Simulation summary

HfSnSe4 (space group P4/mmm), P = 1 GPa / r²SCAN / cell length a: 4.615 Å / unit-cell edge length c: 6.855 Å / calculated density: 6.974 g/cm^3 / average distance from each atom to its closest neighbor: 2.817 Å / shortest Sn–X distance (X in the first shell): 2.965 Å / maximum first-shell Sn–neighbour separation r_max: 2.965 Å
Hf3Zr2N5 (space group R-3m), +2% biaxial strain in the (0001) plane / PET-MAD-S 1.6 (machine-learned potential) / average volume per atom: 12.1 Å3/atom
orthorhombic La2TiO5, -1% biaxial strain parallel to (001) / r²SCAN / conduction-band effective mass: 2.15 m_0
antifluorite Mg2Ge (space group Fm-3m) / PBE / ΔHf: -0.26 eV per atom [experimental value: formation enthalpy = -120 kJ/mol (most negative of the published measurements)]
Ba2NbSnO6 (space group P4/mmm) / MACE-MPA-0 (machine-learned potential) / shear modulus (VRH average): 74.51 GPa / E_VRH: 181.9 GPa / C11: 221.6 GPa / C12: 58.54 GPa / C13: 52.43 GPa / C33: 207.0 GPa
RuNi (space group R-3m) / PW91 / near-Fermi-level density of states (DOS, window half-width ≈ 0.2 eV): 1.424 states/eV per atom / Fermi velocity averaged over the Fermi surface: 3.507 10⁵ m/s
YSc2AlN4 (space group R3m) / PET-MAD-S 1.6+D3(BJ) (machine-learned potential) / ΔHf: -1.94 eV per atom
MnP-type PdSi (space group Pnma), +0.8% biaxial strain parallel to (010) / PBEsol / near-Fermi-level density of states (DOS, window half-width ≈ 0.2 eV): 0.252 states/eV per atom / E_strained − E_unstrained: 0.984 meV per atom / mean in-plane stress σ∥ (positive = tensile): 1.166 GPa
Ge5Si7 (space group P3m1) / PET-OMAD-S (machine-learned potential) / average volume per atom: 21.0 Å3/atom
Ba3ZrNbSnO9 (space group Amm2) / TPSS (remark: doubtful: it includes the strain energy of another functional's geometry) / ΔHf: -2.81 eV per atom
Li6CoCl8 (space group Fm-3m) / LDA / maximum site-projected spin moment: 2.377 Bohr magnetons
NaCrO2 (space group C2/m), +3% strain applied along the [001] axis / PBEsol (remark: doubtful) / conduction-band effective mass: 1.53 m_0
ordered Sc0.5Al0.5N (space group R3m), fixed GaAlN2 cell / PBEsol / average distance from each atom to its closest neighbor: 1.870 Å / mean distance d_avg of the 4 nearest atoms from the Sc site: 1.977 Å
TaSbO5 (space group Pm), -1.6% biaxial strain in the (100) plane / SevenNet-0 (machine-learned potential) / average volume per atom: 13.9 Å3/atom
Sr2HfPbO6 (space group P4/mmm) / WC (remark: doubtful: it includes the strain energy of another functional's geometry) / ΔHf: -2.53 eV per atom
ZrS2 (space group P-3m1) / TASK / direction-averaged hole mass mh (harmonic mean): 0.699 m_0